With r2SCAN meta-GGA, we obtain for Bi3 In1 Pd4 in Imm2, orthorhombic a mean atomic volume of 22 Å^3/atom.
Calculations on MoBiO4 in Pnc2 with PET-OMat-S (machine-learned potential) yield a mean atomic volume of 14 Å^3/atom.
Calculations on Ca2 P1 Sb2 Sc2 in I4/mmm, tetragonal with MACE-MPA-0 (machine-learned potential) yield a mean atomic volume of 27 Å^3/atom.
Calculations on As2 Ga6 N3 P1 in P31m, trigonal with PET-OMAD-S (machine-learned potential) yield a mean atomic volume of 16 Å^3/atom.
With SevenNet-0 (machine-learned potential), we obtain for Fe3 Nb1 Zn3 Zr5 in Cmm2, orthorhombic a mean atomic volume of 17 Å^3/atom.
With DFT (PBEsol), we obtain for Sr3CaAl4O10 in P1 a mean atomic volume of 12 Å^3/atom.
With DFT (PBEsol), we obtain for TaNbAsP in Cm a mean atomic volume of 16 Å^3/atom.
With r2SCAN meta-GGA, we obtain for Pt2Zn4AlSi in P-6m2 a mean atomic volume of 15 Å^3/atom.
Calculations on ScNbO₄ (scandium niobate) in Pnc2, orthorhombic with r2SCAN meta-GGA yield a mean atomic volume of 12 Å^3/atom.
Calculations on Pt1 Se6 Ta2 in C2/m, monoclinic with rVV10 yield a mean atomic volume of 23 Å^3/atom.
With r2SCAN meta-GGA, we obtain for ZrNi2Sn in Fm-3m a mean atomic volume of 15 Å^3/atom. Experimentally, ZrNi2Sn (Fm-3m) has a volume of 15.45 Å³/atom (diffraction).
With SevenNet-0 (machine-learned potential), we obtain for Ag2 Ca4 Ga1 in R3̄m, rhombohedral a mean atomic volume of 29 Å^3/atom.